We ran PBEsol on B20 AuBe and found that its unit-cell parameter a is 4.657 Å. In experiments on AuBe (P213), a = 4.67 Å (β, FeSi type (B20)). We ran PBE on HfC [P63mc] and found that its unit-cell parameter a is 3.662 Å and its lattice parameter c is 10.87 Å. We ran PBEsol on Ca4Bi2O [I4/mmm] and found that its unit-cell parameter a is 4.698 Å, its lattice parameter c is 16.37 Å, its crystal density is 5.464 g cm⁻³, its mean nearest-neighbour distance is 2.686 Å and its average distance from O to its 4 nearest neighbors is 2.349 Å. As measured, it has a = 4.719 Å. When an iron dopant on a zinc site (site 1 of 3) in MgZn3O4 [P3m1] (substitution level 1/12) is calculated with PBE, the unit-cell parameter a is 3.295 Å, the lattice parameter c is 10.54 Å, the avg. dopant–NN distance (4 neighbors) is 1.981 Å and the relative change in mean atomic volume is 0.347 %.